First-principles data

- Sr2InTaO6 in P4/mmm: HSE06 calculated band gap 1.9 eV [observed: Sr2InTaO6 (P21/c): band gap = 3.84 eV (powder, diffuse reflectance)]
- Ir3RhAl4 in Im-3m: LDA (remark: doubtful) density of states within about 0.2 eV of the Fermi level 0.285 states/eV per atom
- MnO in R-3m, rhombohedral, (0001)-plane biaxial strain: -1%: PBEsol strain normal to the (0001) plane 1.189 %
- L12 Co3Ti, 8 GPa: r2SCAN (remark: doubtful) density of states within about 0.2 eV of the Fermi level 0.792 states/eV per atom, mean Fermi velocity 3.006 10⁵ m/s, spin polarisation near the Fermi level -90.29 %, largest spin moment on one atom 1.208 μB
- Nb2ZrN3 in P-3m1, trigonal, constrained to the TiNb2N3 lattice: PBE calculated band gap 0.0 eV
- ordered Zn0.5Cd0.5Te in P-4m2, tetragonal, (001)-plane biaxial strain: +3.6%: bond-order (force field) volume 31 Å³/atom
- Ni2CoSi6 in Immm, orthorhombic, +1% uniaxial deformation along [100]: PET-OMat-S (machine-learned potential) volume 13 Å³/atom
- wurtzite SnC in P63mc: GLLB-SC hole mass (harmonic mean over directions) 0.221 m_e
- L21 AlCo2Cr, +1.5% (111) biaxial strain, out-of-plane dimension fixed: PBEsol (remark: doubtful) energy relative to the unstrained cell 8.132 meV/atom
- Al2GaSrSi in P-3m1, trigonal, -2% uniaxial deformation along [1-100]: PBE volume 23 Å³/atom
- TiCrCN in Cm, monoclinic, (001)-plane biaxial strain: -2.4%: PBEsol volume 9 Å³/atom
- Cu2TlBr3 in Cmcm, orthorhombic: AM05 hole mass (harmonic mean over directions) 1.235 m_e
- ordered Cd0.25Zn0.75Se in P3m1, trigonal: MACE-MPA-0 (machine-learned potential) volume 25 Å³/atom
- SnCd3S4 in Pm-3m, cubic: PBEsol density of states within about 0.2 eV of the Fermi level 0.156 states/eV per atom, shear modulus (Hill average) 35.40 GPa, Young's modulus (Hill average) 92.36 GPa, Poisson's ratio (Hill average) 0.305, longitudinal speed of sound in a polycrystal 4.604 km/s, transverse speed of sound in a polycrystal 2.441 km/s
- Ge3Si8C in Cm, monoclinic, -4.5% uniaxial deformation along [100]: r2SCAN lattice constant a 8.486 Å, lattice constant b 3.792 Å, lattice constant c 15.06 Å, density 3.243 g/cm³, mean distance to the nearest neighbour 2.212 Å, shortest distance from C to its first shell of neighbours 1.934 Å
- SnO2, sheet, +2% uniaxial strain in its plane, at right angles to a shortest lattice vector, other dimensions held: PBEsol ionization potential 8.3 eV
- LaAlO3 in P3m1: SCAN electron effective mass 0.59 m_e
- PtRu in P-6m2, hexagonal, +3% (11-20) biaxial strain, out-of-plane dimension fixed: r2SCAN+SOC density of states within about 0.2 eV of the Fermi level 1.450 states/eV per atom, mean Fermi velocity 3.258 10⁵ m/s
- VNbN2 in Cm, monoclinic: MACE-MPA-0 (machine-learned potential) formation energy -0.9 eV/atom
- SnTiSr2O6 in P4/m, tetragonal, (110)-plane biaxial strain: -2.25%: PBE hole mass (harmonic mean over directions) 1.129 m_e, energy relative to the unstrained cell 14.62 meV/atom, mean in-plane stress, positive in tension -8.084 GPa
- AgAl in R-3m: CHGNet 0.3.0 (machine-learned potential) volume 17 Å³/atom [observed: volume = 17.18 Å³/atom (diffraction)]
- LaTe3, free-standing 2D crystal, constrained to the ThTe3 lattice: PBEsol lowest optical phonon at the zone centre (negative if imaginary) -26.35 cm⁻¹
- VMoN2 in P-3m1, -2.4% biaxial strain in the (0001) plane: PBEsol strain normal to the (0001) plane 1.149 %
- B2 MgSc: PBE bulk modulus 50 GPa
- ZnCu3O4 in P4mm: r2SCAN+D3(BJ) density of states within about 0.2 eV of the Fermi level 0.349 states/eV per atom
- NaK2AsCl6 in Fm-3m, cubic, 2 GPa: r2SCAN volume 25 Å³/atom
- PbZnSeTe in R3m: PBE (remark: doubtful: the cell is unstable against strain in DFT) elastic constant C11 -2.63 GPa, elastic constant C12 67.47 GPa, elastic constant C13 1.61 GPa, elastic constant C33 17.82 GPa, elastic constant C44 -48.58 GPa
- ordered W0.5Mo0.5N in Pmc21, orthorhombic, (100)-plane biaxial strain: -3%: SevenNet-l3i5 (machine-learned potential) volume 10 Å³/atom
- AgRu3S3 in P63/m, hexagonal: PBE density of states within about 0.4 eV of the Fermi level 0.774 states/eV per atom
- Hf2N2O in C2/c, monoclinic: HSE06@PBE calculated band gap 3.4 eV
- L12 Rh3Ta: r2SCAN density of states within about 0.2 eV of the Fermi level 0.491 states/eV per atom, mean Fermi velocity 5.584 10⁵ m/s
- VAuO2 in R-3m, rhombohedral, spin polarisation off: LDA (VWN) (remark: doubtful: it includes the strain energy of another functional's geometry) energy relative to the ferromagnetic start -8.91 meV per V atom